DFT results

compound; symmetry; method; result
Li2Mg(CO3)2; #148; PBE0; enthalpy of formation -2.02 eV per atom
Rb2Fe4O7; #162; DFT-r2SCAN; average volume per atom 12.7 Å³/atom
Ba2ThSe6; #141; r2SCAN+rVV10; average volume per atom 29.7 Å³/atom
LiCoBe4; #216; DFT-r2SCAN; "largest site-resolved magnetic moment 1.41 μB; saturation magnetic polarisation Js 0.00 T; abs((N_↑ − N_↓)/(N_↑ + N_↓)) at EF 0.0 %; ferromagnetic stabilization energy relative to the lowest competing magnetic order 0.0 meV per magnetic atom"
CuNCl; #164; r2SCAN+D3; "computed smallest direct bandgap minus fundamental bandgap of an isolated layer 0.56 eV; isolated-layer ionization energy IE (work function if metallic) 6.51 eV; vacuum level difference across the freestanding monolayer 0.00 eV; computed bandgap difference ΔEg (isolated layer minus bulk crystal) 0.05 eV; total magnetic moment per area of an isolated single layer 0 μB per nm²"
Li2V5O12; #1; r2SCAN+U; "theoretical density 2.99 g cm⁻³; decomposition energy ΔEd (compound minus competing phases) 66 meV per atom"
LaGaOSe2; #29; a Pourbaix diagram (r2SCAN, with tabulated energies of ions and oxides); "maximum percentage of non-O, non-H atoms lost to dissolution or gas evolution at pH 1 from −0.7 to 0.7 V 100 %; Pilling–Bedworth ratio for the O-containing solids formed at the material's least stable point from −0.7 to 0.7 V at pH 1 0.0; maximum Pourbaix decomposition energy at pH 1 from −0.7 to 0.7 V 0.94 eV per atom"
sodium nickel dioxide; #15; r2SCAN+U; "current spin polarization along the optimal direction 0.0 %; maximal altermagnetic spin-splitting energy 0.00 eV; average altermagnetic (AM) splitting of opposite-spin bands 0.000 eV; energy of the lowest non-altermagnetic order relative to the lowest altermagnetic order -1.0 meV per magnetic atom"
LiMnAlF6; R3; DFT-PBE; enthalpy of formation -2.96 eV per atom
As4TeSe5; #8; r2SCAN+rVV10; average volume per atom 28.5 Å³/atom
Na2Cu2TiS4; P42/mcm; r2SCAN+rVV10; average volume per atom 19.6 Å³/atom
Cs4HgP2; #166; DFT-PBE; net magnetic moment μ 0.00 μB per atom